Computed values

HSE06 hybrid DFT predicts that a neutral Cu-on-As antisite defect (CuAs) in CuAsO₄ (space group C2/c) (36-atom host supercell) has a calculated largest gap near EF of 1.950 eV, a calculated energy separation between the highest filled and lowest empty states of 1.950 eV, a total magnetic moment per cell of 4 μ_B and a largest local magnetic moment (spin contribution) of 0.941 μ_B.
HSEsol gives Cd₃ZnS₃Te (space group P3m1) (remark: doubtful) a calculated largest gap near EF of 0.486 eV.
HSE06 hybrid DFT predicts that a neutral Te vacancy (next to 1 Cd and 3 Zn) in Cd3Zn3S4Te2 (space group Cm) (36-atom cell) has a calculated largest gap near EF of 1.560 eV and a calculated energy separation between the highest filled and lowest empty states of 1.560 eV.
DD-r²SCANH predicts that Lu incorporated on the Ba sublattice (LuBa) (8-fold site) in Ba₃SiO₅ (space group I4/mcm) (1-in-12 replacement) has a calculated largest gap near EF of 3.295 eV, a calculated energy separation between the highest filled and lowest empty states of 2.284 eV, a total magnetic moment per cell of 1 μ_B and a largest local magnetic moment (spin contribution) of 0.255 μ_B.
MVS predicts that NaScBi2O6 (space group R3) (remark: doubtful) has a calculated largest gap near EF of 1.750 eV.
HSE06 hybrid DFT predicts that Ni incorporated on the Cu sublattice (NiCu) in rhombohedral β-CuCNS (1-in-8 replacement) has a calculated largest gap near EF of 1.910 eV, a calculated energy separation between the highest filled and lowest empty states of 0.000 eV, a total magnetic moment per cell of 1 μ_B and a largest local magnetic moment (spin contribution) of 0.850 μ_B. In experiments on undoped CuCNS (beta, hexagonal (rhombohedral), R3m), the band gap is 3.6 eV (powder, UV-visible absorption).
r²SCAN+D3(BJ) predicts that S incorporated on the O sublattice (SO) in Sr₂OBr₂ (space group Ibam) (1-in-6 replacement) has a calculated largest gap near EF of 3.535 eV and a calculated energy separation between the highest filled and lowest empty states of 3.535 eV.
rMGGAC gives a neutral S-on-Ir antisite defect (SIr) in IrGaS (space group Pmn2₁) (24-atom host supercell) a calculated largest gap near EF of 0.408 eV and a calculated energy separation between the highest filled and lowest empty states of 0.000 eV.
DD-r²SCANH gives Sb substituting for Se (next to 1 La, 3 Na and 2 Y) in Na2LaYSe4 (space group P2/m) (1 in 16) (remark: doubtful: the run may have ended in a false, metastable or unconverged electronic or spin state) a calculated largest gap near EF of 1.233 eV and a calculated energy separation between the highest filled and lowest empty states of 0.000 eV.
HSE06 hybrid DFT gives In₂Si₂O₇ (space group Fd3̄m) a calculated largest gap near EF of 3.709 eV and a calculated energy separation between the highest filled and lowest empty states of 3.709 eV.
HSE06 hybrid DFT gives a neutral As-on-Al antisite (site 1 of 3) in Ga2Al3As4Sb (space group Imm2) (30-atom cell) a calculated largest gap near EF of 0.511 eV and a calculated energy separation between the highest filled and lowest empty states of 0.511 eV.
HSE06 hybrid DFT predicts that P incorporated on the Te sublattice (PTe) (site 4 of 4) in Cd₅STe₄ (space group Cm) (1-in-12 replacement) has a calculated largest gap near EF of 1.347 eV and a calculated energy separation between the highest filled and lowest empty states of 0.000 eV.
HSE06 hybrid DFT predicts that Zn incorporated on the Zr sublattice (ZnZr) in m-ZrO₂ (1-in-8 replacement) has a calculated largest gap near EF of 3.192 eV, a calculated energy separation between the highest filled and lowest empty states of 1.741 eV, a total magnetic moment per cell of 2 μ_B and a largest local magnetic moment (spin contribution) of 0.790 μ_B. Measurements on undoped ZrO2 (P21/c) find a band gap of 5.5 eV.
HSE06 hybrid DFT gives a neutral O vacancy defect (VO) (site 6 of 6) in SnTaNbO₆ (space group Cm) (27-atom host supercell) a calculated largest gap near EF of 1.725 eV and a calculated energy separation between the highest filled and lowest empty states of 1.725 eV.
DFT (PBEsol) predicts that Zr incorporated on the W sublattice (ZrW) in ZnWO₄ (space group P2/c) (1-in-8 replacement) has a calculated largest gap near EF of 2.771 eV and a calculated energy separation between the highest filled and lowest empty states of 0.000 eV.
HSE06 hybrid DFT gives In incorporated on the Sn sublattice (InSn) in SnGe₅Si₂ (space group I4̄) (20% In doping) (remark: doubtful: differences from other cells or methods may come from unequal k-meshes, smearings or other settings) a calculated largest gap near EF of 0.654 eV.
HSE06 hybrid DFT gives Br substituting for Te in AgAlSTe (space group I212121) (1 in 8) a calculated largest gap near EF of 1.474 eV and a calculated energy separation between the highest filled and lowest empty states of 0.000 eV.
HSE06 hybrid DFT gives a neutral Cl vacancy in Cs2NaYCl6 (space group Fm-3m) (30-atom cell) a calculated largest gap near EF of 4.574 eV, a calculated energy separation between the highest filled and lowest empty states of 1.044 eV, a total magnetic moment per cell of 1 μ_B and a largest local magnetic moment (spin contribution) of 0.123 μ_B.
rVV10 predicts that vanadium incorporated on the Hf sublattice (site 1 of 2) in Hf₄ZrS₁₀ (space group P3̄m1) (1-in-12 replacement) has a calculated largest gap near EF of 0.297 eV and a calculated energy separation between the highest filled and lowest empty states of 0.000 eV.
HSE06 hybrid DFT gives I substituting for Se (site 2 of 2) in Zn2SeTe (space group Cm) (12.5% I) a calculated largest gap near EF of 1.966 eV and a calculated energy separation between the highest filled and lowest empty states of 0.000 eV. Measurements on undoped ZnSe0.5Te0.5 (alloy, F-43m) find a band gap of 2.12 eV.
HSE06 hybrid DFT predicts that Ag incorporated on the Se sublattice (AgSe) (site 1 of 2) in ε-InSe (1-in-16 replacement) (remark: doubtful) has a calculated largest gap near EF of 0.784 eV, a total magnetic moment per cell of 0.500 μ_B and a largest local magnetic moment (spin contribution) of 0.041 μ_B. Measurements on undoped InSe (P-6m2) find a band gap of 1.31 eV (4 K, near-band-edge photoluminescence peak).
DD-r²SCANH predicts that S incorporated on the O sublattice (SO) in cubic perovskite KTaO₃ (2.38% S doping) has a calculated largest gap near EF of 3.448 eV and a calculated energy separation between the highest filled and lowest empty states of 3.448 eV. Measurements on undoped KTaO3 (perovskite, Pm-3m) find a band gap of 3.5 eV (approximate).
DFT (PBEsol) predicts that N incorporated on the O sublattice (NO) (site 3 of 4) in SrB₄O₇ (space group Pmn2₁) (1-in-28 replacement) (remark: doubtful: the cell isn't fully relaxed) has a calculated largest gap near EF of 5.597 eV and a calculated energy separation between the highest filled and lowest empty states of 0.887 eV. Experimentally, undoped SrB4O7 (orthorhombic Pmn21) has an optical gap of 10.33 eV (optical absorption edge).
HSEsol gives orthorhombic SnS (space group Pnma) a calculated largest gap near EF of 1.304 eV and a calculated energy separation between the highest filled and lowest empty states of 1.304 eV. Experiment gives it a band gap of 1.06 eV (single crystal, 300 K, indirect, XPS and IPES).